DFT-PBE gives hcp Ni an atomic volume of 10.9 Å³/atom. When Ni (Fm-3m) is measured, the volume is 10.94 Å³/atom (diffraction).